First-principles data

Rb3K3Au2O2 (P-4m2), -2.4% uniaxial strain along [110] | PBE | atomic volume: 32.5 Å³ per atom
cubic perovskite barium titanium oxide | vdW-DF-cx | atomic volume: 12.7 Å³ per atom [expt.: volume 12.86 Å³/atom (diffraction)]
cubic sodium metatantalate (Pm-3m), at 8 GPa | r²SCAN+D3(BJ)-ATM+SOC (remark: doubtful) | hole effective mass (harmonic mean over directions): 1.558 m_e
hexagonal Ti2AlN (P63/mmc), -0.8% biaxial strain in the (0001) plane | PBE | atomic volume: 13.1 Å³ per atom
wurtzite cadmium(II) telluride, +3% biaxial strain in the (0001) plane | HSE06@PBE | theoretical electronic band gap: 1.09 eV [expt.: CdTe (P63mc): band gap 1.47 eV (film, UV-Vis absorption)]
Sn4Se3STe4, two-dimensional (2D) nanosheet, +1% biaxial strain in its plane | PBE | theoretical electronic band gap: 0.00 eV
Ge3Hf3N8 (P-6), -2% biaxial strain in the (0001) plane | HSE06 | theoretical electronic band gap: 2.71 eV
orthorhombic Ti2SeS (Imm2), +1.5% biaxial strain in the (100) plane | r²SCAN+SOC | mean magnitude of the group velocity on the Fermi surface: 2.330 10⁵ m/s